TlNa2PS4 (I-42m)
functional: HSE06
remark: doubtful: it includes the strain energy of another functional's geometry
energy of formation: -0.80 eV/atom

NiPt2Ru3 (P4/mmm)
functional: HSE06
density of states within about 0.2 eV of the Fermi level: 0.883 states/eV per atom

CuAg5 (Pmmm)
functional: r2SCAN
volume: 16.4 Å³/atom

Ga5NiSc (P4/mmm)
functional: PBEsol
density of states within about 0.2 eV of the Fermi level: 0.355 states/eV per atom

BiIr4Hf4Sb3 (P-43m)
functional: PBEsol
bulk modulus: 165 GPa

BiPdBaO6 (P312)
functional: WC
remark: doubtful: it includes the strain energy of another functional's geometry
energy of formation: -1.11 eV/atom

wurtzite cadmium selenide, +2% biaxial (10-10) strain at constant perpendicular cell length
functional: LDA
remark: without LO-TO splitting
top optical phonon: 178 cm-1

In6AgPt (P-6m2)
functional: PBEsol
density: 9.076 g/cm³
mean distance to the nearest neighbour: 2.895 Å
lattice constant a: 6.853 Å
lattice constant c: 4.461 Å
mean distance from the In site to its 12 nearest neighbours: 3.221 Å

ZrPtS2Te2 (P3m1)
functional: rVV10
volume: 26.0 Å³/atom

Li4BaAs2 (R-3m)
functional: r2SCAN
hole mass (harmonic mean over directions): 0.436 m_e

OsSrK2O6 (Fm-3m)
functional: SevenNet-l3i5+D3(BJ) (machine-learned potential)
remark: without LO-TO splitting
top optical phonon: 801 cm-1

InPd2Sr (P63/mmc)
functional: HSE06
remark: without LO-TO splitting
top optical phonon: 177 cm-1

Lu3GeS2 (P-3m1)
functional: r2SCAN
resistivity times mean free path, ρλ (along c): 27.06 10⁻¹⁶ Ω m²

ordered Ti0.25Hf0.75S1.25Se0.75 (P3m1)
functional: PBEsol+DMFT
largest lasting moment of a d shell in the paramagnet: 0.064 μB
largest instantaneous moment of a d shell: 1.429 μB

Al2PAs (Pmc21), +1.5% uniaxial strain along [100]
functional: mBEEF
energy relative to the unstrained cell: 1.998 meV/atom
uniaxial stress, positive in tension: 1.955 GPa

scandium niobate (C2/c), constrained to the LuNbO4 lattice
functional: r2SCAN
mean distance to the nearest neighbour: 1.947 Å
mean distance from the Sc site to its 8 nearest neighbours: 2.303 Å

chalcostibite copper antimony disulfide, (001) in-plane biaxial strain of -1.5%
functional: r2SCAN
remark: without LO-TO splitting
top optical phonon: 348 cm-1
experiment: CuSbS2 (orthorhombic chalcostibite, Pnma): highest zone-centre phonon 332 cm⁻¹ (film, Raman spectroscopy)

Lu2OSeF2 (R-3m), +2% biaxial (11-20) strain at constant perpendicular cell length
functional: HSE06
calculated band gap: 3.56 eV

HgAgAsO4 (I-4)
functional: mBJ
hole mass (harmonic mean over directions): 3.333 m_e

Cu4NiCo5La2 (Cmmm)
functional: HSE06
remark: doubtful: it includes the strain energy of another functional's geometry
energy of mixing from LaNi3Cu2 and LaCo3Cu2 in the P6/mmm structure: -16.00 meV/atom

Cd2Be3STe4 (Cm)
functional: PBEsol
energy of formation: -0.39 eV/atom

Ga5Sc4Si3 (Cm)
functional: r2SCAN+D3(BJ)
energy of formation: -0.48 eV/atom

TaAs (I41md), +1.5% shear strain between [001] and [110]
functional: MACE-MPA-0 (machine-learned potential)
energy relative to the unstrained cell: 1.685 meV/atom
shear stress: 2.062 GPa

Ga2SSe2 (I41md)
functional: r2SCAN0
calculated band gap: 3.77 eV

InHg2AgSe3S (Cm)
functional: r2SCAN
highest zone-centre vibration of the computed cell: 274.7 cm⁻¹
energy of mixing from AgHg2InS4 and AgHg2InSe4 in the Cm structure: 9.457 meV/atom

CuAu3Hf2 (P4mm)
functional: LDA
density of states within about 0.2 eV of the Fermi level: 0.490 states/eV per atom

MnC2N2S2 (P-1)
functional: r2SCAN+rVV10
energy of formation: -0.15 eV/atom

YSeI (Pmmn)
functional: LDA
calculated smallest direct gap: 2.112 eV

Ti3Ge (Pm-3n)
functional: r2SCAN
Poisson's ratio (Hill average): 0.304
longitudinal speed of sound in a polycrystal: 6.142 km/s
transverse speed of sound in a polycrystal: 3.257 km/s
elastic Debye temperature: 430.3 K

wolframite-type ScTaO4 (P2/c), +2% uniaxial strain along [100]
functional: r2SCAN+D3(BJ)
volume: 11.6 Å³/atom

Ta4V2C3 (P3m1)
functional: PET-OMAD-S (machine-learned potential)
elastic constant C44: 75.36 GPa
Poisson's ratio (Hill average): 0.305
longitudinal speed of sound in a polycrystal: 5.354 km/s
transverse speed of sound in a polycrystal: 2.834 km/s
elastic Debye temperature: 404.9 K

Ga3PtLa (I4mm)
functional: vdW-DF2
volume: 22.6 Å³/atom